According to HSEsol, monoclinic CuRhTe$_4$ [No. 10] (uniaxial ε_[100] = +1.6%, ε$_⊥$ = 0) has a calculated band gap E$_g$ of 0.0 eV.
At the optB88-vdW level, monoclinic Y$_2$La$_3$Si$_2$O$_{12}$ [No. 12] (remark: doubtful: it includes the strain energy of another functional's geometry) shows an E$_{mix}$ (ref. Y$_5$Si$_2$O$_{12}$ and La$_5$Si$_2$O$_{12}$, both C2/m) of 0.231 meV/atom.
According to hybrid DFT (HSE06), hexagonal NbTaTe$_2$ [No. 189] has a bulk modulus K of 142 GPa.
At the MACE-MPA-0+D3(BJ) (machine-learned potential) level, tetragonal NbYSe$_4$ [No. 88] shows a volume per atom of 25 Å³/atom.
According to PBEsol+D3, monoclinic Bi$_2$Te$_3$ [No. 11] has a calculated band gap E$_g$ of 0.8 eV. As measured, Bi2Te3 (rhombohedral tetradymite, R-3m) has a band gap of 0.17 eV.
According to DFT-PBEsol, rhombohedral Pb$_3$SnSeTe$_3$ [No. 160] has a formation energy from the elements of -0.4 eV per atom.
At the HSE06+D3(BJ) level, tetragonal NbTiSe [No. 129] shows a volume per atom of 17 Å³/atom.
According to SevenNet-0+D3(BJ) (machine-learned potential), rhombohedral KNbO3 [R3m] (+1% biaxial strain in the (0001) plane) has a volume per atom of 14 Å³/atom. Experiment gives unstrained KNbO3 (P4mm) a volume of 12.98 Å³/atom (diffraction).
At the HSE06+D3 level, CSe [Pnma] shows a calculated band gap E$_g$ of 4.2 eV.
According to DFT (r2SCAN), chalcopyrite MgSiP2 [I-42d] (+3% uniaxial strain along [100]) has a strain energy E$_s$ of 4.779 meV/atom and a uniaxial stress (tension positive) of 2.533 GPa.
According to DFT (r2SCAN), triclinic CdZnN$_{12}$ [No. 1] has a calculated band gap E$_g$ of 3.4 eV.
According to QSGW, hexagonal SrLiAs [No. 187] (fixed LiSrP cell) has a calculated band gap E$_g$ of 1.7 eV.
At the BEEF-vdW level, trigonal Zr$_3$Sc$_2$N$_4$ [No. 164] shows a calculated band gap E$_g$ of 0.0 eV.
At the DFT (LDA) level, orthorhombic AuY$_2$Ge [No. 38] (remark: doubtful: it includes the strain energy of another functional's geometry) shows a formation energy from the elements of -0.9 eV per atom.
At the PBEsol+DMFT level, tetragonal Sn$_2$Mn$_2$Ba [No. 139] (+1.5% shear deformation between [100] and [001]) shows a largest long-lived d-shell local moment in the paramagnetic state of 3.763 Bohr magnetons and a largest instantaneous d-shell moment m$_{inst}$ of 3.853 Bohr magnetons.
According to hybrid DFT (HSE06), tetragonal BeZnSi$_2$Bi$_4$ [No. 82] has a volume per atom of 29 Å³/atom.
At the GW (G0W0 from PBEsol) level, Zn2TiSnO6 [R3] shows a calculated min. direct gap of 4.473 eV.
At the hybrid DFT (HSE06) level, Ga3Al3B2Sb8 [R3m] (remark: doubtful: it includes the strain energy of another functional's geometry) shows a formation energy from the elements of 0.0 eV per atom.
At the DFT-PBEsol level, orthorhombic ZnNiRuY$_2$ [No. 44] (-1% biaxial strain parallel to (001)) shows a lowest optical-branch frequency at the BZ center (negative for an imaginary mode) of 99.47 cm-1.
At the DFT-PBEsol level, monoclinic Sn$_2$CdPbSe$_4$ [No. 12] (+1.5% biaxial strain parallel to (010)) shows a volume per atom of 26 Å³/atom.
According to DFT (r2SCAN), CsCa2TaO5 [Immm] has a formation energy from the elements of -3.0 eV per atom.
At the DFT-PBEsol level, tetragonal NiMoNb$_2$ [No. 123] shows a calculated band gap E$_g$ of 0.0 eV.
At the r²SCAN+SOC level, trigonal RuV$_2$TiN$_4$ [No. 164] shows a density of states within about 0.2 eV of the Fermi energy of 0.427 states/eV per atom.
According to hybrid DFT (HSE06), orthorhombic ZnCu$_2$GeSe$_2$Te$_2$ [No. 42] (fixed Cu$_2$CdGeSe$_2$Te$_2$ cell) (remark: doubtful) has a calculated band gap E$_g$ of 0.2 eV.
At the WC level, tetragonal K$_3$OCl [No. 127] (fixed K$_3$OBr cell) shows a calculated band gap E$_g$ of 1.1 eV.
According to TM, orthorhombic Sn$_2$PtCdO$_6$ [No. 65] (under uniaxial strain of -0.75% in the [001] direction) has a density of states within about 0.2 eV of the Fermi energy of 0.076 states/eV per atom, a strain energy E$_s$ of 0.591 meV/atom and a uniaxial stress (tension positive) of -1.609 GPa.
At the DFT-PBEsol level, tetragonal Zr$_2$Si$_2$TeSe [No. 99] (remark: without LO-TO splitting) shows a highest optical phonon frequency at Γ of 337 cm-1.
According to SCAN+rVV10, tetragonal In$_3$Hg$_2$Na$_3$Te$_8$ [No. 81] has a volume per atom of 37 Å³/atom.
According to hybrid DFT (HSE06), orthorhombic NiMnO$_2$ [No. 65] (remark: doubtful) has a calculated band gap E$_g$ of 1.1 eV.
According to DFT-PBEsol, CdAlSbSe [R3m] has a hole effective mass (harmonic mean over directions) of 0.153 m0.
According to hybrid DFT (HSE06), hexagonal Co$_5$W [No. 189] (remark: doubtful: the cell isn't fully relaxed) has a volume per atom of 12 Å³/atom.
According to DFT-PBEsol, tetragonal V$_2$CO [No. 141] has a calculated band gap E$_g$ of 0.0 eV.